| crystal | symmetry | case | functional | remark | result | measured |
|---|---|---|---|---|---|---|
| trigonal Ga4TeSe3 | P3m1 | - | SevenNet-l3i5+D3(BJ) (machine-learned potential) | without LO-TO splitting | highest zone-center phonon frequency 274 cm-1 | - |
| AgLi2CuS2 | P-6m2 | at 4 GPa | MACE-MPA-0 (machine-learned potential) | - | volume 15 Å³/atom | - |
| silver | - | - | GFN1-xTB (tight binding) | - | shear modulus (Hill average) 23.81 GPa; Young's modulus (Hill average) 66.72 GPa; elastic constant C11 132.3 GPa; elastic constant C12 102.3 GPa; elastic constant C44 32.46 GPa; Poisson's ratio (Hill average) 0.401 | shear modulus 28 GPa (fcc), Young's modulus 75 GPa (annealed), C11 119 GPa (single crystal), C12 93.67 GPa (fcc, single crystal, 300 K), C44 46 GPa (single crystal, 300 K), Poisson's ratio 0.37 (fcc) |
| orthorhombic CdZnSeTe | Pmm2 | uniaxial strain ∥ [010]: +2%, transverse dimensions constant | HSEsol | - | calculated band gap 1.4 eV | - |
| trigonal Al10WNb | P312 | - | WC | doubtful | density of states within about 0.4 eV of the Fermi level 0.310 states/eV per atom | - |
| tetragonal Sn2HgMg2S5 | I4/mmm | - | vdW-DF-cx | doubtful | density of states within about 0.2 eV of the Fermi level 0.182 states/eV per atom | - |
| orthorhombic Al2InPAs2 | Imm2 | - | DFT-PBE | - | lattice constant a 4.106 Å; lattice constant b 12.26 Å; lattice constant c 5.803 Å; density 3.974 g/cm³; mean distance to the nearest neighbour 2.445 Å | - |
| monoclinic MnCdAgF6 | C2/c | - | PBE+U | - | lattice constant a 5.812 Å; lattice constant b 9.794 Å; lattice constant c 9.400 Å; β of the conventional cell 92.10 ° | - |
| Ga3B2As4Sb | R3m | - | DFT-PBE | - | lattice constant a 3.871 Å; lattice constant c 48.12 Å; density 5.203 g/cm³; mean distance to the nearest neighbour 2.290 Å; shortest distance from B to its first shell of neighbours 2.082 Å; longest distance from B to its first shell of neighbours 2.321 Å | - |
| tetragonal TiZrHf2O8 | P-42m | +1.5% strain applied along the [100] axis | DFT-PBEsol | - | calculated band gap 3.3 eV | - |
| cubic Mn2MoTi | Fm-3m | - | DFT-PBE | - | volume 13 Å³/atom | - |
| monoclinic gallium(III) sulfide | Cc | - | HSE06@PBE | - | calculated smallest direct gap 2.718 eV | band gap 3.2 eV |
| LN-type zinc metastannate | - | - | DFT-PBEsol | - | formation energy -1.6 eV/atom | - |
| monoclinic Sc2GeSiO7 | Cm | - | PW91 | doubtful: it includes the strain energy of another functional's geometry | formation energy -2.9 eV/atom | - |
| A15 trichromium silicide | - | - | DFT-PBEsol | - | volume 11 Å³/atom | volume 11.81 Å³/atom (diffraction) |
| rhombohedral SnBaPCl | R3m | - | DFT-PBEsol | - | volume 31 Å³/atom | - |
| rhombohedral CdPbSSe | R3m | - | DFT-PBEsol | - | hole mass (harmonic mean over directions) 0.541 m_e | - |
| orthorhombic CoLi2Na3O4 | Pmn2_1 | - | PBE+U | - | largest spin moment on one atom 2.950 μB | - |
| rhombohedral TaAgS3 | R3c | - | DFT-PBEsol | doubtful | static dielectric constant 40 | - |
| monoclinic GeSiSb2O | Cc | - | MACE-MPA-0 (machine-learned potential) | - | volume 26 Å³/atom | - |
| simple cubic arsenic | - | - | DFT-PBEsol | - | volume 19 Å³/atom | As (R-3m): volume 21.30 Å³/atom (4 K, diffraction) |
| trigonal Mo2S3Se | P-3m1 | +1% (0001) biaxial strain | PBE+D3(BJ) | - | volume 18 Å³/atom | - |
| orthorhombic AuPtGe2 | Pnnm | - | SevenNet-l3i5 (machine-learned potential) | - | formation energy -0.2 eV/atom | - |
| monoclinic SnSi5C2Ge4 | Cm | +0.8% strain applied along the [100] axis | PET-MAD-S 1.6 (machine-learned potential) | - | volume 18 Å³/atom | - |